Simulation summary

AgCrO₂ (P2/c) by r2SCAN+U → atomic volume 12 Å3/atom [experimental value: AgCrO2 (R-3m): volume = 11.90 Å³/atom (diffraction)]
Cl₂IK₇O₂ (I4/mmm) by r2SCAN+rVV10 → convex hull distance ΔE_hull 23 meV per atom, atomisation energy per atom 3.00 eV/atom, mass density 2.41 g/cm3, formation energy E_f calculated with spin–orbit coupling (SOC) -1.641 eV/atom
FeO₆SbSn (P4₂nm) by r2SCAN+U → main component V_zz of the EFG tensor at Fe 2.75 ×10²¹ V/m², quadrupole asymmetry parameter for iron 0.17, main component V_zz of the EFG tensor at Sn 5.04 ×10²¹ V/m², quadrupole asymmetry parameter for tin 0.79, main component V_zz of the EFG tensor at Sb -4.66 ×10²¹ V/m², quadrupole asymmetry parameter for antimony 0.43
Ca₂MgSn₄Zn₃ (P-4m2) by DFT-r2SCAN → interband part of Im ε(ω) at a photon energy of 3 eV 22, interband part of Im ε(ω) at a photon energy of 5 eV 5.2
CaPd5Si3 (Pnma) by DFT-r2SCAN → distance between the nearest palladium and silicon atoms 2.34 angstrom, distance between the nearest calcium and silicon atoms 3.04 angstrom
Bi₃Br₄LaO₄ (Amm2) by r2SCAN+rVV10 → conduction-band effective mass 0.33 m0
Au₆CuSn (C2/m) by DFT-r2SCAN → orbital-resolved DOS at E_F for Cu 3d (eV⁻¹ per Cu atom) 0.079, orbital-resolved DOS at E_F for Au 5d (eV⁻¹ per Au atom) 0.078, orbital-resolved DOS at E_F for Sn 5s (eV⁻¹ per Sn atom) 0.087, orbital-resolved DOS at E_F for Sn 5p (eV⁻¹ per Sn atom) 0.45
Am₂MnO₇Sb (Imma) by r2SCAN+U → ΔE_f -2.6 eV/atom